DFT results

DFT-PBEsol predicts that Ge2SbAuTe5 (P3m1) has a lattice constant a of 4.187 Å, a lattice constant c of 15.64 Å, a density of 7.706 g/cm³, a mean distance to the nearest neighbour of 2.901 Å and a shortest distance between two atoms of 2.790 Å.
PET-MAD-S 1.6 (machine-learned potential) gives MoGeSi (I4mm) a lowest optical phonon at the zone centre (negative if imaginary) of 198.7 cm⁻¹.
MACE-MPA-0+D3(BJ) (machine-learned potential) predicts that Cl<sub>Br</sub> in SbSBr (#62) (1 out of 8) has a substitution energy of -0.17 eV.
DFT-PBEsol predicts that GaF<sub>3</sub> (#221) has a volume of 14.0 Å³ per atom. In the lab, GaF3 (R-3c) shows a volume of 11.77 Å³/atom (293 K, diffraction).
optB88-vdW predicts that the (100) surface plane of VScSi<sub>2</sub> (#31) (3.6 Å thick film) has a work function of 4.35 eV.
MACE-MPA-0 (machine-learned potential) predicts that SiGeN<sub>2</sub>O (#4) has a volume of 13.2 Å³ per atom.
DFT-r2SCAN gives Al<sub>2</sub>GaAs<sub>3</sub> (#156) a lattice constant a of 4.014 Å and a lattice constant c of 9.818 Å.
optB88-vdW gives a freestanding sheet of HfNBr (#59) (3 layers thick) an ionization energy of 6.45 eV.
DFT-r2SCAN gives Al<sub>Si</sub> (next to 4 Mo, 2 Si and 4 W) in Mo<sub>3</sub>W<sub>2</sub>Si<sub>3</sub> (#15) (1 out of 12) a substitution energy of 0.48 eV.
PET-OMat-S+D3(BJ) (machine-learned potential) predicts that alpha-PbO has a volume of 20.1 Å³ per atom. In the lab, it shows a volume of 19.64 Å³/atom (diffraction).
DFT-PBEsol predicts that the (111) surface plane of antifluorite Mg<sub>2</sub>Ge (18.4 Å thick film) has an ionization energy of 3.27 eV.
DFT-PBE predicts that Al<sub>3</sub>Mg<sub>5</sub> (#38) has a lattice constant a of 5.008 Å, a lattice constant b of 6.087 Å, a lattice constant c of 10.57 Å, a density of 2.087 g/cm³, a mean distance to the nearest neighbour of 3.001 Å and a mean distance from Al to its 12 nearest neighbours of 3.047 Å.
DFT-r2SCAN gives As<sub>Si</sub> in C40 NbSi<sub>2</sub> (#181) (5.56% As doping) a density of states within about 0.4 eV of the Fermi level of 0.301 states/eV per atom.
PBE+D3(BJ) gives the (11-20) surface plane of ordered Cd<sub>0.5</sub>Hg<sub>0.5</sub>S (#156) (8.4 Å thick film) an electron affinity of 4.42 eV.
DFT (LDA) gives MoTe<sub>2</sub> (#11) a density of states within about 0.4 eV of the Fermi level of 0.358 states/eV per atom.
DFT (LDA) predicts that WMoSe3Te (P3m1) has a computed widest gap near the Fermi level of 0.597 eV and a computed gap between filled and empty levels of 0.597 eV.